When SnCdMg4S6 (space group P2/m) is calculated with PET-OMat-S (machine-learned potential), the volume per atom is 19.6 Å³/atom.
When ReUB3 (space group P6_3/mmc) (+2.4% biaxial strain in the (0001) plane) is calculated with HSE06, the volume per atom is 11.5 Å³/atom. In experiments on unstrained ReUB3 (P63/mmc), the volume is 11.40 Å³/atom (diffraction).
When FeCuS2 (space group I-4) (+4.5% uniaxial strain along [001]) is calculated with PBEsol, the volume per atom is 17.0 Å³/atom. Experimentally, unstrained FeCuS2 (I-42d) has a volume of 18.22 Å³/atom (diffraction).
When Mg5Ti4Sc (space group P4/mmm) is calculated with PET-OMat-S (machine-learned potential), the volume per atom is 20.0 Å³/atom.
We ran PET-OMAD-S (machine-learned potential) on Cs3O4F (space group I4/mmm) (at 8 GPa) and found that its volume per atom is 18.9 Å³/atom.
When SnTlSbBr6 (space group P312) (-1.2% biaxial strain in the (0001) plane) is calculated with PET-OMAD-S (machine-learned potential), the volume per atom is 36.5 Å³/atom.
When CrMn2GeS6 (space group R3) (+3% uniaxial strain along [0001]) is calculated with PBEsol, the volume per atom is 15.8 Å³/atom.
We ran rev-vdW-DF2 on NOClF4 (space group I4cm) (at 0.5 GPa) and found that its volume per atom is 13.8 Å³/atom.
When Ir2FeHf (space group P4/mmm) is calculated with HSE06 (remark: doubtful: the cell isn't fully relaxed), the volume per atom is 15.4 Å³/atom.
We ran SevenNet-l3i5 (machine-learned potential) on Mg4ZnS5 (space group R3m) (+1.5% uniaxial strain along [11-20]) and found that its volume per atom is 22.7 Å³/atom.
When HfCdF6 (space group R-3) is calculated with PBEsol, the volume per atom is 18.4 Å³/atom.
We ran r2SCAN+rVV10 on rock-salt CsH (space group Fm-3m) and found that its volume per atom is 31.3 Å³/atom. Measurements on CsH (Fm-3m) find a volume of 32.40 Å³/atom (diffraction).